Calculated properties

We ran r2SCAN on cubic V₃Fe (space group Pm3̄n) and found that its second-highest principal plasma energy divided by the highest is 1, its solar absorptance of a flat surface is 32 %, its visible light transmittance of a film 10 nm thick is 13 %, its plasmonic quality factor −ε_1/ε_2 at 633 nm is 0.30, its reflectance at 633 nm is 68 % and its absolute reflectance anisotropy between polarizations at 633 nm is 0 points.
We ran HSE06 on tetragonal CuGa₂AsTe₂ (space group I4̄m2) and found that its κ_L along the highest-κ_L direction (BTE, HSE06, 300 K) is 13.77 W/mK.
We ran HSE06+D3 on ZnAlSbSe (space group R3m) and found that its net magnetization is 0.0 Bohr magnetons per atom.
When tetragonal SnVO₄ (space group I4₁md) (temperature: 300) is calculated with Boltzmann equation in r2SCAN+U, the mean relative phonon linewidth at 300 K (r2SCAN+U) is 4.2 % and the relative coherence contribution to the lattice thermal conductivity at 300 K (r2SCAN+U) is 15.58 %.
We ran r2SCAN+U on delafossite CuFeO2 (space group R-3m) (gap: HSE06, wavelength: 589, thickness: 50) and found that its computed Kane energy at the minimum direct band gap is 0.30 eV.
When rhombohedral Ni₃(O₂)₄ (space group R3̄) is calculated with r2SCAN, the net magnetization is 0.1 Bohr magnetons per atom.
When a (101̄2) slab of hexagonal LuTiB₄ (space group P6/mmm) is calculated with r2SCAN, the surface formation energy is 2.7 J/m^2.
When orthorhombic strontium lutetium oxide (space group Pnma) is calculated with r2SCAN, the E_f is -3.6 eV/atom.
When tetragonal silver tetrachloroaluminate (space group I4̄) is calculated with r2SCAN+rVV10, the net magnetization is 0.0 Bohr magnetons per atom.
When Cu3In2GaS6 (space group C2) is calculated with r2SCAN, the κ_L along a at 300 K (BTE, r2SCAN) is 6.71 W/mK, the lattice thermal cond. κ_latt ∥ b (T = 300 K, r2SCAN, Boltzmann eq.) is 7.12 W/mK, the c-axis κ_lat at 300 K from first-principles Boltzmann transport (r²SCAN) is 6.76 W/mK, the phonon mean free path at 50% cumulative lattice thermal conductivity at 300 K (BTE, r2SCAN) is 182.6 nm, the isotopically pure average lattice thermal conductivity at 300 K (r2SCAN, BTE) is 6.87 W/mK and the 4ph scattering rate Γ_4ph normalised by the total rate for heat-carrying modes at 300 K (BTE with r2SCAN force constants) is 15.4 %.
We ran r2SCAN on orthorhombic TmSc₂Bi (space group Cmcm) and found that its mass per unit volume is 7.45 g/cm³, its energy above the convex hull of competing phases is 14 meV per atom and its electronic density of states at the Fermi level N(E_F) is 0.62 per eV per atom.
We ran r2SCAN on cubic Co₃Sn₇ (space group Im3̄m) and found that its volume is 19 Å3/atom.
We ran r2SCAN+rVV10 on tetragonal CsBe₄P₃ (space group P4/mmm) and found that its shear modulus μ is 47 GPa and its elastic modulus is 111 GPa.
We ran Meep, on r2SCAN with the gap of HSE06 on Mg2HgZnS4 (space group Pmn21) and found that its flat-lens zone efficiency at λ = 365 nm is 39.6 %.
When cubic Sc₄RuAl₃ (space group Im3̄m) is calculated with r2SCAN, the volume is 18 Å3/atom.
We ran r2SCAN on orthorhombic BaAg₂SnSe₄ (space group Ama2) and found that its shear modulus μ is 16 GPa and its elastic modulus is 41 GPa.
When Ga2Te3 (space group Cc) is calculated with at 0 K, r2SCAN, the largest clamped electro-optic coefficient is 14.72 pm/V, the clamped (n³r/ε)_max with ε along the field is 32.343 pm/V and the maximum clamped electro-optic figure of merit n³r is 475.1 pm/V.
We ran r2SCAN on rhombohedral HfNbC₂ (space group R3̄m) and found that its signed spin polarisation of the current (majority +, minority −) is 0.00 %, its lowest plasma frequency ω_p along any direction is 5.75 eV, its max. eigenvalue of the ω_p tensor is 6.02 eV, its electron mean free path–resistivity product λρ_0 is 10.6 10⁻¹⁶ Ω m², its ρλ along the best axis is 9.8 10⁻¹⁶ Ω m² and its highest ρλ among the transport axes is 11.0 10⁻¹⁶ Ω m².
We ran r2SCAN on orthorhombic CuAsS₂ (space group Pnma) and found that its net magnetization is 0.0 Bohr magnetons per atom.
When tetragonal La₂Mn₃FeSi₄ (space group P4̄m2) is calculated with r2SCAN, the volume is 18 Å3/atom.
We ran r2SCAN+rVV10 with independent particles and HSE06's gap on monoclinic Sb₄Se₃S₃ (space group P2₁/m) and found that its polarization anisotropy of the absorption onset is 0.29 eV, its high-frequency dielectric constant ε_∞ in the independent-particle approximation is 12.50 and its absorption coefficient at 589 nm is 7.56 per μm.
When tetragonal Ca₂Pd₆As₂P₃ (space group I4/mmm) is calculated with r2SCAN, the shear modulus μ is 40 GPa and the elastic modulus is 109 GPa.
When rhombohedral ErAgO₂ (space group R3̄m) is calculated with r2SCAN, the κ_L along a at 300 K (BTE, r2SCAN) is 12.16 W/mK, the lattice thermal cond. κ_latt ∥ b (T = 300 K, r2SCAN, Boltzmann eq.) is 12.16 W/mK, the c-axis κ_lat at 300 K from first-principles Boltzmann transport (r²SCAN) is 14.20 W/mK, the phonon mean free path at 50% cumulative lattice thermal conductivity at 300 K (BTE, r2SCAN) is 49.3 nm, the isotopically pure average lattice thermal conductivity at 300 K (r2SCAN, BTE) is 12.97 W/mK and the 4ph scattering rate Γ_4ph normalised by the total rate for heat-carrying modes at 300 K (BTE with r2SCAN force constants) is 25.9 %.
When tetragonal CaB₂C₂ (space group I4/mcm) is calculated with r2SCAN, the bulk modulus B_0 is 142 GPa.
When orthorhombic Mg₅ZnN₄ (space group Pmmn) is calculated with Boltzmann equation in the hybrid HSE06, the relative weight of the Wigner coherence term in κ_lat at 300 K (BTE with the HSE06 hybrid functional) is 9.13 %, the anisotropy factor κ_lat(max)/κ_lat(min) at T = 300 K from the BTE with the HSE06 hybrid functional is 1.50, the lattice thermal conductivity along the least conductive direction at 300 K (BTE, HSE06) is 5.35 W/mK, the HSE06-BTE average phonon linewidth normalized by frequency at 300 K is 2.43 %, the mean phonon thermal conductivity at 300 K from Boltzmann transport with the HSE06 hybrid functional is 7.01 W/mK and the directionally averaged HSE06 κ_L at 300 K with 20 nm grains is 3.23 W/mK.
When SrCaAl4 (space group F-43m) is calculated with r2SCAN, the mass per unit volume is 2.93 g/cm³, the energy above the convex hull of competing phases is 18 meV per atom, the cohesive energy E_c is 3.36 eV/atom and the electronic density of states at the Fermi level N(E_F) is 0.44 per eV per atom.
When ZnIn2S4 (space group R3m) is calculated with DD-r2SCANH with spin-orbit coupling, the computed band gap E_g is 1.3 eV. Experiment gives ZnIn2S4 (phase not stated) a band gap of 2.99 eV (single crystal, 91 K).
When orthorhombic TlPbPS₄ (space group Pnma) is calculated with HSE06, the computed band gap E_g is 2.8 eV.
When NaClO4 (space group Pnma) is calculated with r2SCAN, the volume is 13 Å3/atom. When NaClO4 (Cmcm) is measured, the volume is 13.58 Å³/atom (diffraction).
We ran a fit to the RPA's screening (on r2SCAN's bands) on triclinic InSe₃ (space group P1) and found that its inverse screening length is 1.14 Å⁻¹.
When HgAlSbTe (space group R3m) is calculated with perturbation theory (r2SCAN), the electronic relative permittivity ε_el provided to AMSET is 11.6.
When orthorhombic Ti₅Nb₃ (space group Pmm2) is calculated with r2SCAN, the E_f is 0.1 eV/atom.